DFT results

- monoclinic La6PSb5(010) surface (#12), 6.8 Å thick layer: r2SCAN meta-GGA theoretical band gap 0.0 eV
- orthorhombic WRh2(010) surface (#62), 4.3 Å thick layer: WC (remark: doubtful: it includes the strain energy of another functional's geometry) surface energy 2.9 J/m²
- Ba2Si (Pnma): HSE06 hybrid DFT theoretical widest gap near the Fermi level 0.317 eV, theoretical gap between filled and empty levels 0.317 eV
- triclinic Cd4Zn2STe5 (#1), Mg at the Zn position (Mg_Zn) (site 1 of 2), 1/6 substitution: HSE06 hybrid DFT theoretical widest gap near the Fermi level 1.567 eV, theoretical gap between filled and empty levels 1.567 eV
- monoclinic SrZnC2N4 (#11), neutral Zn vacancy (V_Zn), periodic cell with 32 atoms: DFT (PBEsol) (remark: doubtful: the moment doesn't fit the electron count, so bands are partly filled on this k-mesh) theoretical widest gap near the Fermi level 3.092 eV, theoretical gap between filled and empty levels 0.000 eV
- Ta2SnTe6 (C2/m): r2SCAN+rVV10 lattice constant a 17.82 Å, lattice constant b 3.753 Å, lattice constant c 8.154 Å, density 7.877 g/cm³, mean distance to the nearest neighbour 2.816 Å, β of the conventional cell 105.6 °
- orthorhombic CrIrCo2(010) surface (#63), 8.8 Å thick layer: DFT (PBEsol) (remark: doubtful) surface energy 3.4 J/m²
- alpha-chromium metal(311) surface, 6.4 Å thick layer: r2SCAN+rVV10 density of states within about 0.2 eV of the Fermi level 1.007 states/eV per atom
- monoclinic CaMgLa4Se3S3 (#10): PET-OMat-S (machine-learned potential) bulk modulus 64 GPa
- WAl5 (P6322), Nb substituting for Al (site 3 of 3), 1 in 30: r2SCAN+SOC (remark: doubtful: it includes the strain energy of another functional's geometry) substitution energy 0.4 eV
- tetragonal Ti3VMn4 (#123), neutral Mn-on-vanadium antisite (Mn_V), vs. pure elements, 32 atoms/cell: TM (remark: doubtful: it includes the strain energy of another functional's geometry) defect formation energy 0.6 eV
- YRhAl4Ge2 (R-3m), (11-20) surface, 10.2 Å film: optB88-vdW (remark: doubtful: it includes the strain energy of another functional's geometry) surface energy 1.3 J/m²
- scheelite scandium vanadate: PBE0 theoretical widest gap near the Fermi level 4.751 eV, theoretical gap between filled and empty levels 4.751 eV [experiment: ScVO4 (I41/amd): optical gap 3.49 eV (77 K, lowest band of the luminescence excitation spectrum)]
- tetragonal Ca2CoC (#122), Ba at the Ca position (Ba_Ca), 1/12 substitution: mTASK density of states within about 0.4 eV of the Fermi level 0.516 states/eV per atom
- monoclinic K3NaAu2Sb2 (#6): HSE06 hybrid DFT theoretical widest gap near the Fermi level 1.202 eV, theoretical gap between filled and empty levels 1.202 eV
- monoclinic Sr2CaSnTe4 (#10), neutral Sr vacancy (V_Sr) (site 1 of 2), periodic cell with 32 atoms: HSE06 hybrid DFT theoretical widest gap near the Fermi level 1.874 eV, theoretical gap between filled and empty levels 0.123 eV, net spin moment of the cell 0.000 μB, largest spin moment on one atom 0.000 μB
- inverse perovskite Sr3SnO, Se at the Sn position (Se_Sn), 1/8 substitution: HSE06 hybrid DFT net spin moment of the cell 1.999 μB, largest spin moment on one atom 0.025 μB
- Rb2CuTaSe4 (Fddd), (010) surface, 17.3 Å film: HISS theoretical smallest direct gap 2.762 eV
- tetragonal Ca2Pt4NiGe3 (#115), neutral Ge-on-Pt antisite (Ge_Pt) (site 3 of 3), periodic cell with 30 atoms: r2SCAN meta-GGA mean outward shift of the defect site's first shell of neighbours -0.077 Å, largest shift of a host atom 0.277 Å
- L12 TiIr3 (Pm-3m): WC density of states within about 0.4 eV of the Fermi level 0.703 states/eV per atom
- CaHg, thin (110)-oriented layer, around 10 angstroms thick, outermost mercury swapped out for magnesium: WC density of states within about 0.2 eV of the Fermi level 0.810 states/eV per atom
- rhombohedral Pt2NiAl3 (#160), In at the Al position (In_Al) (site 1 of 3), 1/12 substitution: HISS density of states within about 0.4 eV of the Fermi level 0.338 states/eV per atom
- monoclinic La4Pd4Zn3Sn (#6): rev-vdW-DF2 (remark: doubtful: it includes the strain energy of another functional's geometry) energy of formation -0.7 eV per atom
- orthorhombic Ca2PF(010) surface (#59), 8.5 Å thick layer: LAK ionization potential 2.3 eV
- tetragonal NaLi2AgI4(100) surface (#121), 9.9 Å thick layer: HSE06 hybrid DFT electron affinity 3.2 eV
- monoclinic Sc6O5 (#12), neutral O vacancy (V_O) (site 3 of 3), O-rich limit, 33-atom supercell: MACE-MPA-0 (machine-learned potential) defect formation energy 6.1 eV
- rhombohedral Co3Pt3Ni (#160): GAM net moment 1.0 μB per atom
- tetragonal Sc5GeTe4(100) surface (#87), 18.2 Å thick layer: DFT (PBEsol) work function 3.3 eV
- In2Al3P2As3 (C2), (100) surface, 13.6 Å film: TM ionization potential 4.7 eV
- monoclinic Sc2In3GaN6 (#12), neutral N vacancy (V_N) (next to 4 In and 2 Sc), periodic cell with 36 atoms: r2SCAN meta-GGA theoretical widest gap near the Fermi level 0.616 eV, theoretical gap between filled and empty levels 0.000 eV
- monoclinic Nb14B13S (#5): HSE06 hybrid DFT density of states within about 0.4 eV of the Fermi level 0.262 states/eV per atom
- Ti5Mo3 (P4/mmm), (110) surface, 11.2 Å film: r2SCAN meta-GGA surface energy 2.2 J/m²